| formula | symmetry | case | theory | volume [Å³ per atom] | lab value |
|---|---|---|---|---|---|
| Cd2 Mg1 S4 Zn1 | No. 156 | uniaxial [1-100] strain of -1% | GGA-PBEsol | 22.7 | - |
| As3 Mn1 O9 | No. 2 | - | PBE+U | 16.7 | - |
| HgZnSe2 | P63mc | - | GGA-PBEsol | 25.4 | - |
| ZrSi3O8 | R3m | at 2 GPa | PET-OMAD-S+D3(BJ) (machine-learned potential) | 19.5 | - |
| mercury(II) arsenide | No. 224 | - | PET-MAD-S 1.6 (machine-learned potential) | 27.2 | - |
| Co1 Cu2 Pt1 | No. 47 | - | MACE-MPA-0 (machine-learned potential) | 12.8 | - |
| InGaBi2 | R3m | - | PET-OMAD-S (machine-learned potential) | 34.8 | - |
| Cd1 Cu1 | No. 227 | - | GGA-PBEsol | 15.6 | - |
| Al1 Ga2 O6 Sc1 | No. 146 | - | AM05 | 9.9 | - |
| Al1 La2 O6 Y1 | No. 148 | - | GGA-PBEsol | 13.0 | - |
| Mo6SnS8 | R-3 | +1.6% uniaxial strain along [0001] | GGA-PBEsol | 18.0 | unstrained Mo6SnS8 (R-3): volume = 18.39 Å³/atom (diffraction) |
| O4 Ta1 V1 | No. 113 | - | PET-OMat-S (machine-learned potential) | 11.5 | - |
| PZT 50/50 | No. 99 | - | GGA-PBEsol | 13.4 | - |
| Zn3SSeTe | P3m1 | -1.5% biaxial strain in the (0001) plane | Stillinger-Weber (force field) | 23.5 | - |
| Co3Sn2S2 | R-3m | -2% biaxial strain in the (11-20) plane | GGA-PBEsol | 14.7 | unstrained Co3Sn2S2 (R-3m): volume = 15.54 Å³/atom (diffraction) |
| cesium bromide | No. 194 | - | GGA-PBE | 61.9 | - |
| Al2 Ca1 O6 Zr1 | No. 155 | - | rigid-ion Morse (force field) | 9.9 | - |
| Si2 Sr1 Ti2 | No. 99 | - | PET-OMat-S (machine-learned potential) | 27.4 | - |
| In | I4/mmm | - | GGA-PBEsol | 25.6 | volume = 25.49 Å³/atom (diffraction) |
| Y10FeTl3 | P63/mmc | - | GGA-PBE | 28.6 | - |
| Ga1 In1 Se2 | No. 164 | - | PBE+D3(BJ) | 26.9 | - |
| C1 N2 Nb6 | No. 164 | ε$_{biax}$ = -3% in the (0001) plane | MACE-MPA-0 (machine-learned potential) | 13.4 | - |
| Ag1 Ni1 Si4 | No. 123 | ε$_{biax}$ = -3% in the (001) plane | SevenNet-0 (machine-learned potential) | 16.2 | - |
| In1 Li3 | No. 139 | - | GGA-PBEsol | 17.9 | - |
| Cd1 O3 Zn2 | No. 8 | - | r²SCAN | 13.2 | - |
| GaAlB2N4 | Cm | -1.5% uniaxial strain along [001] | GGA-PBEsol | 8.2 | - |
| CrB-type CuZr | - | ε$_{biax}$ = -3% in the (100) plane | PET-OMat-S (machine-learned potential) | 17.3 | - |
| SnSi3C4 | Amm2 | -0.8% uniaxial strain along [100] | GFN1-xTB (tight binding) | 11.6 | - |
| Al1 Ni1 Pt1 | No. 156 | - | PET-OMat-S (machine-learned potential) | 13.7 | - |
| O9 Pb3 Ti2 Zr1 | No. 65 | at 6 gigapascals | r²SCAN | 12.6 | - |
| Hg1 Se1 Te2 Zn2 | No. 156 | at 6 gigapascals | revPBE | 27.2 | - |
| Ge1 O6 Pb2 Zr1 | No. 38 | - | MACE-MPA-0 (machine-learned potential) | 14.6 | - |